DFT results

Ag$_2$ZnSiSeS$_3$ (space group Cm, No. 8), (1 1 0) facet; r2SCAN+rVV10 (remark: from the mean of two faces 0.6 eV apart; about 0.7 eV more on a face of like energy); CBM depth below vacuum (semi-local functional): 4.31 eV; ionisation energy I at the semilocal level: 5.68 eV
Sn$_2$Sb$_2$Te$_5$ (space group P$\bar{3}$m1, No. 164); r2SCAN meta-GGA; incompressibility: 25 GPa
SrIr$_4$Ge$_6$ (space group I$\bar{4}$2m, No. 121); RPBE; ΔE_OH* (RPBE): -0.56 eV; ΔE_OOH* (RPBE): 2.73 eV; ΔE_OH* − ΔE_OOH* calculated with RPBE: -3.289 eV
Fe$_2$Co$_3$ (space group I4/mmm, No. 139), (0 0 1) facet; r2SCAN meta-GGA; E$_{vac}$ − E$_F$: 4.00 eV
Ba$_2$CuO$_2$I (space group P2$_1$/m, No. 11); r2SCAN+rVV10; shear modulus of elasticity: 12 GPa; elastic modulus (E): 33 GPa
Ce$_3$Mn$_4$Pb$_4$ (space group Immm, No. 71); r2SCAN meta-GGA (remark: the magnetic order is undecided); net magnetic moment μ: 0.10 μ_B/atom
ScHfRu$_2$ (space group Fm$\bar{3}$m, No. 225); r2SCAN meta-GGA; incompressibility: 184 GPa
La$_2$MgNi$_9$ (space group R3m, No. 160); r2SCAN meta-GGA; shear modulus of elasticity: 50 GPa; elastic modulus (E): 132 GPa
thorium oxysulfide (space group P4/nmm, No. 129); r2SCAN meta-GGA; net magnetic moment μ: 0.00 μ_B/atom
CaMgZnP$_2$ (space group P3m1, No. 156); r2SCAN meta-GGA; atomic volume: 20.2 Å³/atom
AgAlO2 (space group Pna21); r2SCANh; formation energy per atom: -2.13 eV per atom
Pb$_3$TiO$_5$ (space group P2$_1$/m, No. 11); r2SCAN meta-GGA; atomic volume: 16.5 Å³/atom
C$_6$O$_2$N$_4$F$_6$ (space group P2$_1$/c, No. 14), (0 1 0) facet; r2SCAN+rVV10; surface energy σ: 0.14 J/m^2
Sc$_2$ZrO$_5$ (space group Pnma, No. 62); the study of doping limits (r2SCAN, against HSE06's band edges); n-type pinning energy below the CBM: 1.65 eV; p-type doping limit above the VBM: 2.22 eV
TaPdGa (space group P63/mmc), no spin; r2SCAN meta-GGA; volumetric mass density: 12.67 g/cm³; cohesion energy: 5.33 eV per atom; density of states at the Fermi level: 0.61 per eV per atom
Nb2Te3 (space group C2/m); r2SCAN meta-GGA; atomic volume: 27.1 Å³/atom
Sc$_3$Zr (space group Pm$\bar{3}$m, No. 221); r2SCAN meta-GGA; formation energy per atom: 0.08 eV per atom
FeZr$_7$O$_{16}$ (space group P1, No. 1), pH: 7; a Pourbaix diagram (r2SCAN, with tabulated energies of ions and oxides); ΔG$_{pbx}$ (pH 7, 1.23 V): 0.07 eV per atom; atomic fraction lost to dissolution or gas evolution at pH 7 and 1.23 V (excluding O and H): 0.00 %; Pilling–Bedworth ratio for the O-containing solids formed at pH 7 and 1.23 V: 1.0
Mg3TeSe2 (space group Cmc21); NEVPT2; E(⁴T_1(F)) of Co²⁺: 0.693 eV; energy of the ⁴T_1(⁴P) absorption band of Co²⁺: 2.28 eV
Mg3CdSe4 (space group P-43m), Li on Cd's site; the study of a defect (r2SCAN+rVV10, against HSE06's band edges, with one trapped carrier's self-interaction removed); defect formation energy E$_f$ (E$_F$ at midgap, most favorable chemical potentials): 0.40 eV
NaNdTiO$_4$ (space group P$\bar{4}$2$_1$m, No. 113); r2SCAN meta-GGA; shear modulus of elasticity: 50 GPa; elastic modulus (E): 131 GPa
Sc$_6$Co$_5$ (space group Immm, No. 71); r2SCAN meta-GGA; volumetric mass density: 5.13 g/cm³; formation energy with respect to competing phases: 60 meV per atom; cohesion energy: 4.55 eV per atom; density of states at the Fermi level: 0.38 per eV per atom
In$_7$GaAs$_8$ (space group P$\bar{4}$m2, No. 115), (1 0 0) facet; r2SCAN+rVV10; CBM depth below vacuum (semi-local functional): 4.66 eV; ionisation energy I at the semilocal level: 5.02 eV
Th$_5$As$_4$Se (space group Immm, No. 71), (0 1 0) facet; r2SCAN+rVV10; surface energy σ: 1.03 J/m^2